Computed values

MnS (P63/mmc) (at 5 GPa) was studied in PBE, where its average volume per atom equals 14 Å³ per atom. Experimentally, MnS (F-43m) at ambient pressure has a volume of 21.95 Å³/atom (diffraction). CdGe₂SiTe₅ (P3m1) (-0.8% isotropic strain within the (0001) plane) was studied in PBE, where its D(E) averaged from about 0.2 eV below to about 0.2 eV above E_F equals 0.572 states/eV per atom. Within HSE06@PBE, SnSi₂Ge₃ (C222) is found to have a theoretical lowest direct bandgap of 0.879 eV. Within PBE, Ga4P2AsSb (R3m) is found to have an elastic constant C44 of 35.01 GPa, a Poisson's ratio from the Hill-averaged bulk and shear moduli of 0.247, a hardness (Vickers, empirical estimate) of 5.592 GPa, an isotropic aggregate V_P of 4.845 km s⁻¹, a polycrystalline transverse sound velocity of 2.808 km s⁻¹ and a Debye temperature Θ_D from the average sound velocity of 322.8 K. Pb₂SbVO₆ (Amm2) (+2.25% (100) biaxial strain, out-of-plane dimension fixed) was studied in PBE, where its theoretical band-gap energy equals 1.6 eV. Within PBE, WSn₂ (P6₂22) is found to have a G_H of 65.79 GPa, an E_Hill of 169.0 GPa, an elastic constant C11 of 214.5 GPa, an elastic constant C12 of 70.16 GPa, an elastic constant C13 of 91.51 GPa and an elastic constant C33 of 244.5 GPa. A sheet of SnPtS2Se2 (+2.4% biaxial strain in its plane) was studied in PBE (remark: doubtful), where its electron affinity χ equals 5.1 eV. Li₅TiNAs₂ (P4/mmm) was studied in PBEsol, where its average volume per atom equals 13 Å³ per atom.